r2SCAN meta-GGA gives Si<sub>2</sub>C<sub>3</sub> [I-4m2, tetragonal] (under 5 GPa pressure) a volume of 9.2 Å³ per atom.
MACE-MPA-0+D3(BJ) (machine-learned potential) gives Ga2Al3As3Sb2 [Imm2] (+3% biaxial strain in the (001) plane) a volume of 25.5 Å³ per atom.
HSEsol gives Hf5BN4 [I4/m] (at 6 GPa) a volume of 11.5 Å³ per atom.
r²SCAN+rVV10 predicts that TiCoAgCu [P4mm] (at 6 GPa) has a volume of 13.1 Å³ per atom.
DFT-LDA gives GaBPSb [I2<sub>1</sub>2<sub>1</sub>2<sub>1</sub>, orthorhombic] a volume of 18.3 Å³ per atom.
rev-vdW-DF2 predicts that Rb2LiGaF6 [Fm-3m] has a volume of 14.0 Å³ per atom. Experiment gives Rb2LiGaF6 (R-3m) a volume of 14.17 Å³/atom (diffraction).
r2SCAN meta-GGA predicts that Sr<sub>2</sub>PtO<sub>4</sub> [Cmmm, orthorhombic] has a volume of 16.8 Å³ per atom.
rVV10 gives LaFBr<sub>2</sub> [P6<sub>3</sub>/mmc, hexagonal] a volume of 27.0 Å³ per atom.